DFT results

WC-type RuB, -0.8% axial strain in the [112̄0] direction by HSE06 → calculated energy gap 0.0 eV
Na₂ScCrO₄ in P2/m by HSE06 → calculated energy gap 4.3 eV
WSn2S6 in C2/m, +1% uniaxial strain along [010] by LDA → calculated energy gap 0.0 eV
ordered GaTe₀.₂₅S₀.₇₅ in Pm, +3.38% shear, axes [100] and [010] by r2SCAN+D3(BJ) → calculated energy gap 1.4 eV
Si₂H₂Cl₄ in P2₁/c by HSE06 → calculated energy gap 5.8 eV
ordered Ga₀.₂₅Al₀.₇₅Sb₀.₂₅P₀.₂₅As₀.₅ in Amm2 by HSE06 → calculated energy gap 1.3 eV
Mg₂InVO₆ in R3 by HSE06 → calculated energy gap 3.2 eV
PbSi₃ in Pmmn by HSE06 (remark: doubtful) → calculated energy gap 0.3 eV
Rb₂Pb₃Te₅ in C2/m by HSE06 → calculated energy gap 0.3 eV
Y3Co2Pb3 in C2/m by HSE06 → calculated energy gap 0.0 eV
LaCo₂As₂ in I4/mmm by HSE03 → calculated energy gap 0.0 eV
MoTlOCl₄ in C2, +3% axial strain in the [001] direction by r2SCAN+rVV10 → calculated energy gap 0.7 eV
Ta7Ni in I4/mmm by PBEsol+DMFT → calculated energy gap 0.0 eV
CoPt₅Zn₄ in P4/mmm by HSE06 → calculated energy gap 0.0 eV
VTi₅C₆ in C2/m, biaxially strained by -0.75% in the (100) plane by PBEsol+DMFT → calculated energy gap 0.0 eV
ordered Hf₀.₅Ti₀.₅NbSeTe₃ in P1 by HSE06+D3(BJ) → calculated energy gap 0.0 eV
Li₆UO₆ in R3̄m, biaxially strained by +3% in the (0001) plane by HSE06 → calculated energy gap 4.0 eV
SnO in Cmce, under an applied pressure of 6 GPa by mBEEF → calculated energy gap 1.1 eV [expt.: SnO (P4/nmm) at ambient pressure: band gap 0.7 eV]
ordered Ba₀.₂₅Sr₀.₇₅ZrO₃ in P4̄2m by PBE0 → calculated energy gap 5.8 eV
Cd4HgZnTe6 in P3m1, +2% uniaxial strain along [0001] by PBEsol → calculated energy gap 0.2 eV
Sr₉Cd₄Bi₉ in Pbam by HSE06 → calculated energy gap 0.0 eV
HfZr₃NbN₅ in Imm2, +6.75% shear, axes [001] and [010] by MS2 → calculated energy gap 0.0 eV
NaCaCoH₆ in F4̄3m, fixed NaSrCoH₆ cell by HSE06 → calculated energy gap 4.4 eV
ScVCr2O6 in R3 by LDA (remark: not the ground state) → calculated energy gap 0.0 eV